DFT results

## MnCoP4 [P2/m]
GGA-PBEsol results
theoretical energy band gap: 0.0 eV

## ZrSSe [P2_1/m], (100) in-plane biaxial strain of +1.5%
DD-r2SCANH results
remark: doubtful: the step to a band edge, which was taken from another method's bands, may not hold here
theoretical energy band gap: 1.7 eV
expt.: unstrained ZrSSe (alloy, P-3m1): band gap = 1.32 eV (optical absorption)

## NaLaIn2Cl6 [R3]
DD-RSH-CAM results
theoretical energy band gap: 5.7 eV

## GaAl2N3 [I-4m2], -4.5% [001] uniaxial strain
GGA-PBEsol results
theoretical energy band gap: 3.1 eV
expt.: GaAl2N3 (alloy, P63mc): band gap = 4.87 eV (film, optical transmittance and reflectance)

## W3Si5Ge [C2]
HSE06 results
theoretical energy band gap: 0.4 eV

## Na2Ga2O2SSe [Pm], (001) in-plane biaxial strain of +1%
evGW0@r2SCAN results
theoretical energy band gap: 4.5 eV

## NaTlCdSe2 [C2/m]
HLE16 results
theoretical energy band gap: 2.2 eV

## BaSrMgAs2 [Cm]
HSE06 results
theoretical energy band gap: 1.6 eV

## Cs3AuI2 [I4/mmm], in the unit cell of Rb3AuI2
r2SCAN+D3(BJ) results
theoretical energy band gap: 3.0 eV

## Cs2ThPbS4 [P2/m]
HSE06 results
theoretical energy band gap: 2.5 eV

## Mg2Zr2Au2AgZn [P-4m2]
HSEsol results
theoretical energy band gap: 0.0 eV

## Zr4AlAsN2 [P-6m2]
HISS results
theoretical energy band gap: 0.0 eV

## KAgF6 [R-3m], at 1.5 gigapascals
DD-RSH-CAM results
theoretical energy band gap: 6.1 eV

## ordered Cs0.5K0.5HI2 [I422]
SOGGA11-X results
theoretical energy band gap: 6.0 eV

## WSi2C3 [P6_3mc]
HSE06 results
theoretical energy band gap: 0.0 eV

## PbGe8Si3 [P3m1]
vdW-DF results
theoretical energy band gap: 0.0 eV